First-principles data

| compound | space group | case | measured | theory | remark | result |
|---|---|---|---|---|---|---|
| alpha-cristobalite SiO2 | P41212 | neutral Li interstitial, 24-atom cell, O-rich | - | MACE-MPA-0 (machine-learned potential) | - | formation energy -0.40 eV |
| CdTe (cadmium(II) telluride) | - | (110) surface, t_film = 13.6 Å | ionisation energy 5.8 eV ((110) face) | DFT (LDA) | - | ionization energy 5.38 eV |
| Hf2ZrSnO8 | #6 | - | - | DFT-PBE | - | electron effective mass 0.46 electron masses |
| Zr2PdZn | - | thin (110)-oriented layer, approximately 10 Å thick, with Co on the outermost Pd sites | - | DFT-PBEsol | - | work function 4.13 eV |
| In2CO(11-20) surface | #187 | t_film = 5.8 Å | - | DFT-PBEsol | doubtful | density of states within about 0.2 eV of the Fermi level 0.101 states/eV per atom |
| Co (cobalt metal) | - | thin (0001)-oriented layer, approximately 8 Å thick, with Pd on the outermost Co sites | - | RPBE | - | density of states within about 0.2 eV of the Fermi level 1.001 states/eV per atom; spin polarisation near the Fermi level -61.74 %; largest spin moment on one atom 1.754 μB |
| MgZnO2 | #166 | V_Zn^{0}, 28-atom supercell under -1.5% (0001) biaxial strain ({111} of the parent cubic lattice), pure-element chemical potentials | - | r²SCAN+D4 | doubtful: it includes the strain energy of another functional's geometry | formation energy 5.64 eV |
| La4Ru2MnFeSi4 | #121 | - | - | MACE-MPA-0 (machine-learned potential) | - | formation energy -0.66 eV per atom |
| cubic perovskite cesium cadmium trichloride | - | - | - | DFT (LDA) | - | longitudinal speed of sound in a polycrystal 3.958 km/s; transverse speed of sound in a polycrystal 2.071 km/s; elastic Debye temperature 231.0 K |
| Ge5STe4 | #8 | - | - | DFT (LDA) | doubtful: it includes the strain energy of another functional's geometry | formation energy -0.09 eV per atom |
| LaFeSi | P4/nmm | (100) surface, 12.1 Å film | LaFeSi (P4/nmm): work function 3.2 eV (powder) | DFT-r2SCAN | doubtful | work function 3.15 eV |
| In5PAs4 | R3m | - | - | DFT-r2SCAN | - | formation energy -0.38 eV per atom |
| Ni2GeSi(100) surface | #31 | t_film = 8.5 Å | - | AM05 | - | calculated band gap 0.00 eV |
| ZnTe | F-43m | (110) surface, 19.3 Å film | surface energy 0.56 J/m² ((110) face, fracture energy, fracture experiments) | PET-MAD-S 1.6 (machine-learned potential) | - | surface energy 0.35 J/m² |
| Cu2Al3(0001) surface | #164 | t_film = 20.2 Å | - | PET-OMAD-S (machine-learned potential) | - | surface energy 1.18 J/m² |
| Li4SrSe2Br2 | #123 | Sb_Se, 1/8 substitution | - | DFT (LDA) | - | net spin moment of the cell 1 μB; largest spin moment on one atom 0.641 μB |